DFT results

Calculations on the (110) SrAgBi surface in No. 216 (10.0 Å film) with HSE06 yield a computed minimum direct energy gap of 0.612 eV.

Calculations on the (111) surface of Na2PdH6 in Fm-3m (8.3 Å film) with WC yield a computed minimum direct energy gap of 3.436 eV.

With PBEsol, we obtain for the (010) MgHg2SeTe2 surface in No. 8 (4.5 Å film) a computed minimum direct energy gap of 1.730 eV.

Calculations on a 2D form of BiInSb2Se6 in No. 8 (2 layers) with r²SCAN+D3(BJ) yield a computed minimum direct energy gap of 0.936 eV.

Calculations on a 2D form of molybdenum dichloride dioxide in No. 26 (2 layers) with mTASK yield a computed minimum direct energy gap of 3.102 eV.

As measured, bulk Sr2YTaO6 (P21/c) has an optical gap of 4.7 eV (at room temperature, from the onset of optical absorption). With HSE06, we obtain for the (010) double perovskite strontium yttrium tantalate surface (8.8 Å film) a computed minimum direct energy gap of 4.855 eV.

With PBEsol, we obtain for barium tellurate in No. 14 a computed minimum direct energy gap of 2.386 eV.

With HSE06+D3, we obtain for a 2D form of Hf2S3Te in No. 12 (3 layers) a computed minimum direct energy gap of 0.703 eV.

Calculations on the (010) AcLaS4 surface in No. 8 (7.7 Å film) with HSE06 yield a computed minimum direct energy gap of 2.594 eV.

Calculations on the (100) NaBeP surface in No. 129 (5.6 Å film) with N12-SX yield a computed minimum direct energy gap of 1.438 eV.

With HSE06, we obtain for the (010) YWN3 surface in No. 26 (17.7 Å film) a computed minimum direct energy gap of 2.667 eV.

Calculations on the (10-10) MgZn5Se4Te2 surface in No. 157 (18.5 Å film) with HISS yield a computed minimum direct energy gap of 2.983 eV.